When NiCoP (space group F4̄3m, No. 216) is calculated with r²SCAN, the largest site-resolved magnetic moment is 0.75 μB, the volume magnetization μ0M is 0.00 T, the absolute DOS spin polarization at EF is 0.0 % and the FM stabilisation energy against the most favourable competing order is -19 meV per magnetic atom.
When an In₃RbBr₄(001) slab (space group P1̄, No. 2) is calculated with r2SCAN+rVV10, the γ_surf is 0.2 J/m2.
We ran HSE06 on Cu₂Pb₃Si₂S₈ (space group C2, No. 5) and found that its calculated E_gap is 2.1 eV.
We ran r2SCAN+rVV10 on vacancy-ordered double perovskite cesium zirconium chloride and found that its formation energy is -2.4 eV/atom. Experimentally, it has a formation enthalpy of -1992 kJ/mol (298 K).
When Br on the Si face of 3C-SiC(111) at −2% strain is calculated with PBEsol, the energy change upon grafting is 0.329 eV per site.
We ran r²SCAN on Cd₂Ni₇B₇ (space group Cmcm, No. 63) and found that its formation energy is -0.2 eV/atom.
When Al₃GaO₆ (space group R3, No. 146) is calculated with HSE06, the calculated Eg (direct) is 6.91 eV. In the lab, Al3GaO6 (alloy, R-3c) shows a band gap of 7.88 eV (film, XPS energy-loss onset).
We ran r2SCAN+rVV10 on Cd3GeO5 (space group P4/nmm) and found that its volumetric mass density is 6.71 g/cm³, its decomposition energy (negative if stable) is 23 meV per atom and its energy of cohesion is 4.00 eV/atom.
We ran VASP (PBEsol with hybrid band edges) on WSe₂ with Nb impurities at 10^19.8 cm⁻³, grown at 1100 °C under conditions corresponding to 0.76 on a scale from anion-poor (0) to anion-rich (1) and found that its log10 of the hole concentration in cm⁻³ is 19.00, its log10 of the solid solubility limit in atoms/cm³ is 20.83 and its supersaturation in energy terms is -0.692 eV.
When Li2Al2Si3O10 (space group P-1) is calculated with r²SCAN, the formation energy is -3.0 eV/atom.
We ran VASP (PBEsol with hybrid band edges) on BAs with Be impurities at 10^19 cm⁻³, grown at 900 °C under conditions corresponding to 0.5 on a scale from anion-poor (0) to anion-rich (1) and found that its log10 of the hole concentration in cm⁻³ is 19.00, its log10 of the solid solubility limit in atoms/cm³ is 19.22 and its supersaturation in energy terms is -0.105 eV.
We ran RPBE on a GaIr₂Ba₃(101̄0) slab (space group P6₃/mmc, No. 194) and found that its hydrogen adsorption energy calculated with the RPBE functional is -0.41 eV.
When a RhYSi₃(100) slab (space group I4mm, No. 107) is calculated with r²SCAN, the WF is 4.1 eV.
When Ga₃₀In₆N₃₆:(Hg–O) is calculated with HSE06 configuration-coordinate curves (equal parabolas), with PBE+U band edges corrected to HSE06, the hole-capture barrier energy is 8.44e-06 eV.
We ran PBE on a PtPdCa₂(331) slab (space group Fm3̄m, No. 225) and found that its γ_surf is 0.8 J/m2.
When Ag(100) homoepitaxy under −2% strain at 210 K and a deposition rate of 0.1 ML/s is calculated with PBE hop and exchange barriers with kinetic Monte Carlo, the atoms embedded in the seed layer by exchange is 0.0 %.
We ran r²SCAN on a SnAuLa(202̄3) slab (space group P6₃mc, No. 186) and found that its γ_surf is 1.0 J/m2.
We ran r²SCAN on Pb3O2Se (space group C2/m) and found that its formation energy is -1.0 eV/atom.
We ran r²SCAN on Ra₂SiS₄ (space group P2₁/m, No. 11) and found that its formation energy is -1.8 eV/atom.
When In₃U (space group I4/mmm, No. 139) is calculated with r²SCAN, the largest site-resolved magnetic moment is 2.74 μB, the volume magnetization μ0M is 0.00 T, the absolute DOS spin polarization at EF is 0.0 % and the FM stabilisation energy against the most favourable competing order is -62.2 meV per magnetic atom. As measured, In3U (phase not stated) has an ordered moment of 1 μB (for U, 4.2 K, approximate value, neutron diffraction).
When Ir₅La₂B₄ (space group Fmmm, No. 69) is calculated with r²SCAN, the formation energy is -0.8 eV/atom.
When WS2: monolayer WS2 with 3 S removed, structure 33bc45 is calculated with our DFT code (PBEsol), the energy change from the start is 0.04 eV.
When CdTe, doped with 10^18.5 cm⁻³ Cu, grown at 700 °C with anion share 0.9 is calculated with VASP (PBEsol with hybrid band edges), the log10 of the hole concentration in cm⁻³ is 17.21, the acceptor ionization energy is 0.143 eV, the log10 of the compensating charge density in cm⁻³ is 17.72 and the supersaturation in energy terms is -0.111 eV.
When PbGeO3 (space group R-3) is calculated with r2SCAN+rVV10, the volumetric mass density is 7.24 g/cm³, the decomposition energy (negative if stable) is -18 meV per atom and the energy of cohesion is 4.80 eV/atom. Experiment gives PbGeO3 (phase not stated) a density of 6.54 g/cm³ (single crystal).